| Compound | Space group | System | Method | Remark | Result | lab value |
|---|---|---|---|---|---|---|
| ScVSi4 | F222 | (1 1 0) face, film 4.1 angstroms in thickness | r²SCAN | - | density of states within about 0.2 eV of the Fermi level 0.487 states/eV per atom | - |
| 1T-CrTe2 | - | freestanding sheet, 2 layers thick | r2SCAN+rVV10 | - | density of states within about 0.2 eV of the Fermi level 0.452 states/eV per atom; spin polarisation near the Fermi level 35.04 %; largest spin moment on one atom 3.067 μB | - |
| HfAl3 | C2/m | neutral Hf monovacancy, 32-atom host supercell, Al-rich regime | r²SCAN | - | formation energy 0.6 eV | - |
| Sb2Te3 | R-3m | freestanding sheet, 3 layers thick | DFT-LDA | - | ionization energy 4.9 eV | - |
| rock-salt YSe | Fm-3m | Se-site S, substitution level 1/16 | r²SCAN | - | lattice constant a 5.747 Å; mean distance from the doped site to its 6 nearest neighbours 2.734 Å; change in volume per atom -0.629 % | - |
| scheelite-type BaWO4 | I41/a | Ba-site Sr, substitution level 1/4 | GGA-PBE | - | substitution energy 0.1 eV | - |
| GeSnO4 | Cmmm | (0 1 0) face, film 13.3 angstroms in thickness | HSE06@PBE | - | theoretical band gap 2.7 eV | - |
| NbWSe4 | P-6m2 | - | optB88-vdW | - | density of states within about 0.4 eV of the Fermi level 0.411 states/eV per atom | - |
| Hf2ZrTi2S10 | C2 | sheet, 2 layers | PBE+D3(BJ) | - | electron affinity 5.6 eV | - |
| HfTiO4 | I-4m2 | (1 0 0) face, film 5.8 angstroms in thickness | optB88-vdW | - | electron affinity 4.4 eV | - |
| LaY3Al4O12 | Im-3m | - | GGA-PBEsol | - | volume 10 Å³ per atom | - |
| Sn2S3Se | P3m1 | neutral Se-on-Sn antisite defect (next to 3 S and 3 Se), 24-atom supercell, referenced to the pure elements | r2SCAN+D3(BJ) | doubtful: it includes the strain energy of another functional's geometry | formation energy 2.2 eV | - |
| ZrRuSi2 | Pmc21 | (0 1 0) face, film 14.1 angstroms in thickness | GGA-PBEsol | - | surface energy 2.7 J/m² | - |
| PdCrO2 | C2/m | - | r²SCAN | - | density of states within about 0.4 eV of the Fermi level 0.150 states/eV per atom; largest spin moment on one atom 2.248 μB | PdCrO2 (delafossite, R-3m): ordered moment = 2.2 μB (single crystal, for Cr, 2 K, single-crystal neutron diffraction) |
| Ti5CN4 | Immm | (0 1 0) face, film 8.5 angstroms in thickness | GGA-PBE | - | density of states within about 0.2 eV of the Fermi level 0.389 states/eV per atom | - |
| PtNiSi2 | Pmc21 | (0 1 0) face, film 11.7 angstroms in thickness | DFT-LDA | - | density of states at the Fermi level 0.581 states/eV per atom | - |
| GeSiO4 | C2 | Si-site Al, x_Al = 12.5% | GGA-PBEsol | - | theoretical widest gap near the Fermi level 3.781 eV; theoretical gap between filled and empty levels 0.000 eV | - |
| Ti4Al2CN | P-3m1 | (11-20) face, film 7.6 angstroms in thickness | DFT-LDA | - | work function 3.4 eV | - |
| Hf3As2S3 | P-62m | - | PW91 | - | density of states within about 0.2 eV of the Fermi level 0.158 states/eV per atom | - |
| Mg3SSeTe | P3m1 | (11-20) face, film 6.4 angstroms in thickness | GGA-PBEsol | doubtful: it includes the strain energy of another functional's geometry | surface energy 0.5 J/m² | - |
| Ca3In2As4 | Pnnm | (0 0 1) face, film 8.7 angstroms in thickness | PET-MAD-S 1.6 (machine-learned potential) | - | surface energy 0.9 J/m² | - |
| Ga2AlSbAs2 | P3m1 | (11-20) face, film 6.2 angstroms in thickness | DFT-LDA | - | ionization energy 5.1 eV | - |
| hexagonal GdCl3 | - | (0001) face, film 6.1 angstroms in thickness | GGA-PBE | - | ionization energy 7.1 eV | - |
| PbCdHgZn3Se6 | Cm | - | GGA-PBE | - | volume 27 Å³ per atom | - |
| TiAl | C2/m | (0 1 0) face, film 7.3 angstroms in thickness | GGA-PBEsol | - | theoretical band gap 0.0 eV | bulk TiAl (phase not stated): band gap = 0 eV (metallic, no gap) |
| NaCl-type ZrAs | - | neutral As monovacancy, 32-atom supercell | GGA-PBE | - | mean outward shift of the defect site's first shell of neighbours 0.115 Å; largest shift of a host atom 0.115 Å | - |
| SrCaCu3O5 | Imm2 | - | GGA-PBEsol | doubtful | density of states within about 0.4 eV of the Fermi level 0.442 states/eV per atom | - |
| TiMo4 | I4/m | (110) surface, 5.0 Å film | GGA-PBE | - | density of states within about 0.2 eV of the Fermi level 0.965 states/eV per atom | - |
| MoGeSi | I4mm | neutral C interstitial, 27-atom supercell, referenced to the pure elements | PW91 | doubtful: it includes the strain energy of another functional's geometry | formation energy 3.7 eV | - |
| orthorhombic tridymite (SiO2) | C2221 | (1 1 0) face, film 13.1 angstroms in thickness | BKS (force field) | - | surface energy 2.1 J/m² | SiO2 (amorphous): mean surface energy = 0.259 J/m² (296 K, heat of solution) |
| CdTe | - | - | GGA-PBE | - | theoretical band gap 0.6 eV | band gap = 1.45 eV (cubic) |
| YbTe | Fm-3m | (001) surface, 12.5 Å film | r²SCAN | 4f levels left out | ionization energy 4.9 eV | - |